Computed values

trigonal In4P2NSb in P3m1 | r2SCAN | D_calc: 5.433 g/cm3 | mean nearest-neighbour (NN) spacing: 2.443 Å | lattice constant a: 4.106 Å | unit-cell edge length c: 13.76 Å | average of the 4 shortest interatomic distances from the N site: 2.354 Å
Sn3S2Se4 in P-3m1, +3% biaxial strain in the (0001) plane | HSE06+D3 | mean atomic volume: 26.3 Å³ per atom
hexagonal Ta2P3 in P-6m2 | MACE-MPA-0 (machine-learned potential) | C44: 65.01 GPa | Poisson's ratio νH in the Hill approximation: 0.293 | polycrystalline longitudinal sound velocity: 5.060 km s⁻¹ | polycrystalline transverse sound velocity: 2.737 km s⁻¹ | elastic Debye temperature θD: 357.2 K
rhombohedral HgZn4STe4 in R3m | Stillinger-Weber (force field) | mean atomic volume: 27.3 Å³ per atom
hexagonal thallium(I) arsenate (Tl3AsO4) in P63 | MACE-MPA-0 (machine-learned potential) | enthalpy of formation: -1.22 eV atom⁻¹
In3PAs2 in Imm2 | AFQMC | atomisation energy per atom: 3.216 eV atom⁻¹
monoclinic Al5N2Sb2P in Cm | MACE-MPA-0 (machine-learned potential) (remark: doubtful: it relaxed to a cell whose proportions differ from the given one's by over 8%) | Hill-averaged shear modulus GH: 32.97 GPa | aggregate Young's modulus Y (VRH): 88.44 GPa | Γ-point frequency of the computational cell's topmost phonon branch: 538.0 cm⁻¹ | Poisson's ratio νH in the Hill approximation: 0.342 | polycrystalline longitudinal sound velocity: 5.880 km s⁻¹ | polycrystalline transverse sound velocity: 2.885 km s⁻¹
rutile TiO2 in P42/mnm | CHGNet 0.3.0 (machine-learned potential) (remark: without LO-TO splitting) | highest Γ-point phonon frequency: 797 cm⁻¹; vs expt.: highest zone-centre phonon 826 cm⁻¹ (rutile, Raman)
rhombohedral In7N2P4As in R3m, uniaxial [11-20] strain of -0.75% | r2SCAN | mean atomic volume: 23.0 Å³ per atom
rhombohedral GeSc2S4 in R3m | HSE03 | calculated smallest direct gap: 1.433 eV
tetragonal scandium arsenate (ScAsO4) in I41/a | mBEEF | enthalpy of formation: -2.50 eV atom⁻¹
tetragonal MgBeGe2As4 in I-4 | PBEsol | compression modulus: 65 GPa
tetragonal AgCuCdSnS4 in I-4 | HSE06 | enthalpy of formation: -0.49 eV atom⁻¹
trigonal ScTlGeF6 in P312 | PBEsol | direction-averaged hole mass mh (harmonic mean): 2.705 m0
ferroelectric sodium nitrite | MACE-MPA-0 (machine-learned potential) | enthalpy of formation: -1.03 eV atom⁻¹; vs expt.: formation enthalpy -86.6 kcal/mol (298 K)
tetragonal CaAu2As2 in I4/mmm | PBEsol (remark: without LO-TO splitting) | highest Γ-point phonon frequency: 206 cm⁻¹
CCl2F2 in Fdd2 | r2SCAN+D3(BJ) | lowest zone-center optical phonon frequency (negative if imaginary): 26.65 cm⁻¹
rhombohedral Sr2TlInBr6 in R3 | PBEsol | mean atomic volume: 37.5 Å³ per atom
cubic Mg3NSb in Pm-3m | LDA | mean atomic volume: 15.8 Å³ per atom
tetragonal BeCdO2 in I-42d, at 12 GPa | r2SCAN | lattice constant a: 4.641 Å | unit-cell edge length c: 7.137 Å | D_calc: 6.630 g/cm3 | mean nearest-neighbour (NN) spacing: 1.762 Å | shortest O nearest-neighbour distance: 1.620 Å | largest O–ligand distance in the first coordination shell: 1.620 Å
rhombohedral Sn2BiSbTe5 in R3m | vdW-DF-cx | mean atomic volume: 32.8 Å³ per atom
kesterite CZTSe in I-4, +0.5% biaxial strain parallel to (100) | r2SCAN | total energy per atom referenced to zero strain: 0.262 meV/atom | mean in-plane stress σ∥ (positive = tensile): 0.362 GPa
rhombohedral Mg4S3O5 in R3 | LDA (remark: doubtful) | direction-averaged hole mass mh (harmonic mean): 3.042 m0
InAs in P42/mnm | PET-OMAD-S (machine-learned potential) (remark: without LO-TO splitting) | highest Γ-point phonon frequency: 229 cm⁻¹; vs expt.: InAs (F-43m): highest zone-centre phonon 217 cm⁻¹ (at room temperature, by Raman scattering)